MgVF6 [I4/mmm]; DFT-r2SCAN; unit-cell parameter a 5.385 Å; c lattice constant 7.612 Å; D_calc 2.847 g/cm^3; average distance from each atom to its closest neighbor 1.859 Å
Ba2ZrTaO6 [Fm-3m]; DFT-r2SCAN; unit-cell parameter a 8.297 Å; D_calc 7.475 g/cm^3; average distance from each atom to its closest neighbor 2.216 Å
SrCa2NP [P4/mmm]; DFT-r2SCAN; unit-cell parameter a 4.737 Å; c lattice constant 5.038 Å; D_calc 3.125 g/cm^3; average distance from each atom to its closest neighbor 2.595 Å
monoclinic ordered ZnS0.5Se0.5 [Cm], +1% uniaxial strain parallel to [100]; DFT-r2SCAN; unit-cell parameter a 14.62 Å; b lattice parameter 3.895 Å; c lattice constant 6.760 Å; D_calc 4.734 g/cm^3; average distance from each atom to its closest neighbor 2.370 Å; shortest S–neighbor distance in the first coordination shell 2.332 Å
cubic Rb3SbBr6 [Fm-3m], at p = 1.5 GPa; DFT-r2SCAN; unit-cell parameter a 11.65 Å; D_calc 3.604 g/cm^3; average distance from each atom to its closest neighbor 3.056 Å; shortest Br–neighbor distance in the first coordination shell 2.748 Å; longest Br bond length in the first coordination shell 2.748 Å; volumetric strain -8.030 %
monoclinic intermetallic BaIn4Bi2 [C2/m]; DFT-r2SCAN; unit-cell parameter a 11.72 Å; b lattice parameter 4.576 Å; c lattice constant 8.577 Å; D_calc 7.541 g/cm^3; average distance from each atom to its closest neighbor 3.148 Å; ∠(a, c) of the conventional cell 103.8 degrees
Ga7P4Sb3 [R3m], +0.75% biaxial strain in the (11-20) plane; DFT-r2SCAN; unit-cell parameter a 4.081 Å; c lattice constant 70.38 Å; D_calc 4.824 g/cm^3; average distance from each atom to its closest neighbor 2.438 Å; shortest Sb–neighbor distance in the first coordination shell 2.563 Å; longest Sb bond length in the first coordination shell 2.673 Å
triclinic C20H17ClN2O4 [P1]; rVV10; unit-cell parameter a 5.468 Å; b lattice parameter 8.969 Å; c lattice constant 9.346 Å; D_calc 1.503 g/cm^3; average distance from each atom to its closest neighbor 1.172 Å; shortest O–neighbor distance in the first coordination shell 1.471 Å; vs measured: a = 5.711, b = 9.011, c = 9.451 Å (single crystal, 296 K, single-crystal X-ray diffraction, on the paper's own axes)